ordered W0.75Mo0.25Se2 [#187], fixed W3MoS8 cell; HSE06; calculated smallest valence-to-conduction band gap at the same k-point: 2.075 eV
InAl2AsBi2 [#156], fixed InAl2AsSb2 cell; PET-MAD-S 1.6 (machine-learned potential); min. optical phonon freq. at Γ (imag. as negative): 26.91 cm-1
AuNi [#129], under 8 GPa; PBEsol; min. optical phonon freq. at Γ (imag. as negative): 90.01 cm-1
Cu2PSe4 [I-42m]; r²SCAN; electronic density of states near the Fermi level (within about 0.2 eV): 0.842 states/eV per atom
Pt2Ta [#71], under 3 GPa; HSE06; calculated energy band gap: 0.00 eV
La2Ag2SiSn [P3m1]; HSE03; electronic density of states near the Fermi level (within about 0.2 eV): 0.188 states/eV per atom
Zn2Cs [#74]; r²SCAN; theoretical density: 3.834 g/cm^3; mean nearest-neighbour distance: 2.882 Å; lattice parameter a: 4.717 Å; lattice parameter b: 8.638 Å; unit-cell edge length c: 11.21 Å; Zn-site bond length averaged over the 4 nearest neighbours: 2.699 Å
Si7C [#25]; PBEsol; V/N: 17.1 A^3/atom
BiPbAg [#12]; r²SCAN (remark: doubtful: the cells may differ in a second way, such as a distortion that only some of them made, so their differences needn't come from the stated change; without LO-TO splitting); top zone-centre optical mode: 111 cm-1
half-Heusler PdTiGe; revPBE0; calculated energy band gap: 1.65 eV
strontium hexafluorogermanate [#166]; PBEsol+U; B_0: 62 GPa
K2AgSbO4 [I-4], +2% biaxial strain in the (001) plane; r2SCAN+SOC; elastic strain energy: 3.475 meV per atom; average in-plane stress (tensile positive): 1.558 GPa
PbRh5 [#155]; PBEsol; elastic constant C33: 373.2 GPa; elastic constant C44: 46.92 GPa; Voigt-Reuss-Hill Poisson ratio ν_VRH: 0.372; aggregate compressional wave velocity V_P: 4.898 km s⁻¹; isotropic aggregate V_S: 2.213 km s⁻¹; Debye temperature from elastic constants: 302.1 K
PbFe2Ti [#225]; BEEF-vdW (remark: without LO-TO splitting); top zone-centre optical mode: 237 cm-1
Al2Ga2N3Sb [#38]; r²SCAN; formation energy: -0.37 eV atom⁻¹
PtTiSe3Te [#156]; r2SCAN+D3(BJ); min. optical phonon freq. at Γ (imag. as negative): 29.66 cm-1
CrV2Nb3 [#65], (001) biaxial strain, ε = +3.6%; r²SCAN; maximum first-shell bond length around niobium: 3.350 Å; strain along the (001) plane normal: -3.650 %
Sc3AsS2 [#164]; r²SCAN; lattice parameter a: 3.753 Å; unit-cell edge length c: 9.160 Å; theoretical density: 4.071 g/cm^3; mean nearest-neighbour distance: 2.642 Å
Ga4NPAs2 [Pm]; r²SCAN; calculated energy band gap: 0.00 eV
ZrMoSi6 [P4/mmm]; PBEsol; formation energy: -0.08 eV atom⁻¹
PtPN [P213]; PBEsol; effective mass of electrons: 0.50 m0
RbGeO6I [P312]; MS0; V/N: 15.8 A^3/atom
W2Nb2VTaC6 [#38]; r2SCAN+rVV10; electronic density of states near the Fermi level (within about 0.4 eV): 0.455 states/eV per atom
In2Mg2Se3Te2 [#164]; rev-vdW-DF2 (remark: without LO-TO splitting); top zone-centre optical mode: 268 cm-1
SnCuPdZn [#119]; PBEsol; elastic constant C13: 101.5 GPa; elastic constant C33: 181.3 GPa; elastic constant C44: 41.97 GPa; Drude ħω_p (rms average over x, y and z): 5.994 eV; basal-plane Drude plasma energy ħω_p: 6.642 eV; free-carrier plasma energy in the c direction: 4.423 eV
wurtzite indium(III) antimonide, (0001) biaxial strain, ε = -1.5%; r²SCAN; elastic strain energy: 4.925 meV per atom; average in-plane stress (tensile positive): -1.536 GPa
Ag2HfWO6 [R-3]; r²SCAN (remark: doubtful: two programs disagree under PBEsol); static relative permittivity: 119.4
CaSr5GeO8 [#71]; SevenNet-0+D3(BJ) (machine-learned potential); isotropic aggregate V_S: 3.433 km s⁻¹; Debye temperature from elastic constants: 448.4 K
Si3C [#156]; GFN1-xTB (tight binding); calculated energy band gap: 0.00 eV
NaCuC2 [P4/mmm]; r2SCAN+D4 (remark: doubtful); static relative permittivity: 6.4
ordered Cd0.5Hg0.5S0.25Se0.75 [#156]; LDA (remark: doubtful: it includes the strain energy of another functional's geometry); formation energy: -0.36 eV atom⁻¹
Pt2Mo [#71], (100) biaxial strain, ε = +1.6%; LDA; V/N: 15.0 A^3/atom [measured: unstrained Pt2Mo (Immm): volume 14.77 Å³/atom (diffraction)]